Simulation summary

r2SCAN+rVV10 run on Zn(BF4)2 in C2/c finished: shear modulus μ = 6.9 GPa, Young's modulus of elasticity = 17.5 GPa, ν = 0.27, density = 3.16 g/cc, bulk modulus (K) = 8.7 GPa, A_U = 6.0
r2SCAN meta-GGA run on Mn2 Pd1 S4 in Fd-3m, cubic finished: shear modulus μ = 26.8 GPa, Young's modulus of elasticity = 72.3 GPa, ν = 0.35, density = 4.60 g/cc, bulk modulus (K) = 81.1 GPa, A_U = 0.19
r2SCAN meta-GGA run on sulvanite-type Cu3TaS4 finished: shear modulus μ = 26.9 GPa, Young's modulus of elasticity = 66.6 GPa, ν = 0.24, density = 5.01 g/cc, bulk modulus (K) = 42.3 GPa, A_U = 0.66
r2SCAN meta-GGA run on Cu3 Rb1 S2 in C2/m, monoclinic finished: shear modulus μ = 21.7 GPa, Young's modulus of elasticity = 56.8 GPa, ν = 0.31, density = 5.06 g/cc, bulk modulus (K) = 48.2 GPa, A_U = 1.4
r2SCAN+U run on F6 Fe1 Sn1 Zn1 in C2, monoclinic finished: shear modulus μ = 19.4 GPa, Young's modulus of elasticity = 52.3 GPa, ν = 0.35, density = 4.54 g/cc, bulk modulus (K) = 56.9 GPa, A_U = 1.1
r2SCAN meta-GGA run on Ga4 La3 Sc2 in C2/m, monoclinic finished: shear modulus μ = 30.3 GPa, Young's modulus of elasticity = 76.9 GPa, ν = 0.27, density = 5.56 g/cc, bulk modulus (K) = 54.6 GPa, A_U = 1.0
r2SCAN+U run on SrCr(PO4)2 in C2/m finished: shear modulus μ = 53.7 GPa, Young's modulus of elasticity = 132 GPa, ν = 0.23, density = 3.68 g/cc, bulk modulus (K) = 71.0 GPa, A_U = 0.62
r2SCAN meta-GGA run on Ga3 La1 O7 Sr1 in Cmm2, orthorhombic finished: shear modulus μ = 46.9 GPa, Young's modulus of elasticity = 123 GPa, ν = 0.31, density = 5.26 g/cc, bulk modulus (K) = 107 GPa, A_U = 0.24; vs observed: Ga3 La1 O7 Sr1 (P-421m): density 5.25 g/cm³ (single crystal, 298 K, approximate, pink Er-doped crystal, specific gravity)
r2SCAN meta-GGA run on Fe1 Hf1 Sn1 in P-62m, hexagonal finished: shear modulus μ = 67.8 GPa, Young's modulus of elasticity = 172 GPa, ν = 0.27, density = 11 g/cc, bulk modulus (K) = 123 GPa, A_U = 0.37
r2SCAN meta-GGA run on Hf1 Ni1 Si3 in Cmmm, orthorhombic finished: shear modulus μ = 96.7 GPa, Young's modulus of elasticity = 242 GPa, ν = 0.25, density = 7.27 g/cc, bulk modulus (K) = 157 GPa, A_U = 0.17
r2SCAN meta-GGA run on Ca2MgPd2 in Immm finished: shear modulus μ = 25.8 GPa, Young's modulus of elasticity = 67.5 GPa, ν = 0.31, density = 4.65 g/cc, bulk modulus (K) = 57.9 GPa, A_U = 0.25
r2SCAN+rVV10 run on Au1 P1 Sr2 in Fm-3m, cubic finished: shear modulus μ = 31.1 GPa, Young's modulus of elasticity = 77.7 GPa, ν = 0.25, density = 6.43 g/cc, bulk modulus (K) = 51.7 GPa, A_U = 0.61
r2SCAN+rVV10 run on BiS2 in P21 finished: shear modulus μ = 21.9 GPa, Young's modulus of elasticity = 55.4 GPa, ν = 0.26, density = 6.31 g/cc, bulk modulus (K) = 38.6 GPa, A_U = 1.0; vs observed: BiS2 (monoclinic high-pressure phase, C2/m): bulk modulus 35.5 GPa (powder XRD in diamond anvil cell)
r2SCAN+U run on Ba2MnO4 in I4/mmm finished: shear modulus μ = 56.7 GPa, Young's modulus of elasticity = 145 GPa, ν = 0.28, density = 6.38 g/cc, bulk modulus (K) = 108 GPa, A_U = 0.67
r2SCAN meta-GGA run on EuZn2 in Imma finished: shear modulus μ = 18.5 GPa, Young's modulus of elasticity = 49.1 GPa, ν = 0.33, density = 7.25 g/cc, bulk modulus (K) = 47.0 GPa, A_U = 0.93
r2SCAN meta-GGA run on Ge1 Pd1 Pt1 in P-62m, hexagonal finished: shear modulus μ = 45.4 GPa, Young's modulus of elasticity = 126 GPa, ν = 0.39, density = 13.5 g/cc, bulk modulus (K) = 185 GPa, A_U = 0.92
r2SCAN+rVV10 run on Sn3Ge2Te6 in R-3m finished: shear modulus μ = 13.2 GPa, Young's modulus of elasticity = 35.4 GPa, ν = 0.34, density = 6.38 g/cc, bulk modulus (K) = 36.5 GPa, A_U = 1.2
r2SCAN meta-GGA run on Cr3 Pd12 V1 in P4/mmm, tetragonal finished: shear modulus μ = 63.2 GPa, Young's modulus of elasticity = 169 GPa, ν = 0.34, density = 10.5 g/cc, bulk modulus (K) = 171 GPa, A_U = 1.4
r2SCAN+rVV10 run on Y6Te2Se in C2/m finished: shear modulus μ = 35.1 GPa, Young's modulus of elasticity = 88.7 GPa, ν = 0.26, density = 5.73 g/cc, bulk modulus (K) = 60.9 GPa, A_U = 1.1
r2SCAN meta-GGA run on Ge1 La1 in Cmcm, orthorhombic finished: shear modulus μ = 35.6 GPa, Young's modulus of elasticity = 90.2 GPa, ν = 0.27, density = 6.52 g/cc, bulk modulus (K) = 63.2 GPa, A_U = 1.1
r2SCAN meta-GGA run on Ge2 Ir7 La3 in R-3m, rhombohedral finished: shear modulus μ = 76.9 GPa, Young's modulus of elasticity = 203 GPa, ν = 0.32, density = 14.3 g/cc, bulk modulus (K) = 186 GPa, A_U = 0.29
r2SCAN meta-GGA run on Mg2 Ni3 Sn2 in R3m, rhombohedral finished: shear modulus μ = 47.7 GPa, Young's modulus of elasticity = 125 GPa, ν = 0.30, density = 6.86 g/cc, bulk modulus (K) = 106 GPa, A_U = 0.89
r2SCAN meta-GGA run on Cu1 Ga2 Rh4 Zn1 in P4/mmm, tetragonal finished: shear modulus μ = 90.5 GPa, Young's modulus of elasticity = 238 GPa, ν = 0.31, density = 10.7 g/cc, bulk modulus (K) = 212 GPa, A_U = 0.44
r2SCAN meta-GGA run on Ga1 Ru4 Zr3 in R-3m, rhombohedral finished: shear modulus μ = 86.7 GPa, Young's modulus of elasticity = 227 GPa, ν = 0.31, density = 9.50 g/cc, bulk modulus (K) = 200 GPa, A_U = 0.11